Computed values

We ran DFT (LDA) on β-quartz GeO<sub>2</sub> (P6<sub>2</sub>22, No. 180) and found that its formation energy is -1.85 eV per atom. When GeO2 (hexagonal, P3121) is measured, the formation enthalpy is -551 kJ/mol (298 K). When TiMoRu<sub>6</sub> (P-6m2, No. 187) (+1.6% isotropic strain within the (11-20) plane) is calculated with PET-MAD-S 1.6 (machine-learned potential), the volume is 14.2 Å³ per atom. When ordered Ta<sub>0.25</sub>Nb<sub>0.75</sub>N (Pmm2, No. 25) (-1% isotropic strain within the (001) plane) is calculated with DFT-PBEsol, the calculated band gap is 0.00 eV. When Ca3Hg2 (P4/mbm) is calculated with DFT (r2SCAN), the calculated band gap is 0.00 eV. We ran LAK on ordered Hf<sub>0.5</sub>Zr<sub>0.5</sub>N (P4/mmm, No. 123) and found that its density of states within about 0.2 eV of the Fermi level is 0.312 states/eV per atom and its mean Fermi velocity is 9.922 10⁵ m/s. We ran DFT-PBEsol on rock-salt ZnO (Fm-3m, No. 225) and found that its volume is 9.7 Å³ per atom. In experiments on ZnO (P63mc), the volume is 11.90 Å³/atom (293 K, diffraction). We ran DFT (r2SCAN) on Sr<sub>2</sub>TiPbO<sub>6</sub> (Amm2, No. 38) (in the unit cell of Ba<sub>2</sub>TiPbO<sub>6</sub>) and found that its calculated smallest direct gap is 1.860 eV. We ran DFT-PBE on Fe2Co3Ni3 (P-4m2) and found that its volume is 11.1 Å³ per atom.